Simulation summary

B3LYP gives a 2D sheet of 2H-stannic sulfide (space group P-3m1) (layer count 3) a VBM depth below vacuum of 7.41 eV. Measurements on SnS2 (P-3m1) find an ionisation energy of 6.44 eV (single crystal, 300 K, slight surface contamination, possible band bending, XPS). PBE+D3(BJ) predicts that a sheet of HfZrS2Se2 (space group C2/m) (2 layers) has a VBM depth below vacuum of 5.69 eV. PBE gives the tetragonal BrN3SnTi2 (110) surface (space group P4/mmm) (slab thickness = 4.3 Å) a VBM depth below vacuum of 4.95 eV. PBEsol gives the orthorhombic tritantalum pentanitride (001) surface (space group Cmcm) (slab thickness = 5.1 Å) a VBM depth below vacuum of 5.21 eV. Experiment gives Ta3N5 (orthorhombic, Cmcm) an ionisation energy of 6.2 eV (nanostructure, UPS). SCAN predicts that the (110) surface of Si2N2O (space group Cmc21) (18.9 Å film) has a VBM depth below vacuum of 6.95 eV. PBE gives the trigonal tin(IV) oxide (0001) surface (space group P3221) (slab thickness = 8.3 Å) a VBM depth below vacuum of 7.34 eV. Experiment gives SnO2 (P42/mnm) an ionisation energy of 8.6 eV. PBE predicts that a (110) slab of mercury(II) telluride (ca. 7 Å thick) has a VBM depth below vacuum of 4.97 eV. LDA gives the monoclinic AlGaO3 (100) surface (slab thickness = 11.7 Å) a VBM depth below vacuum of 7.14 eV.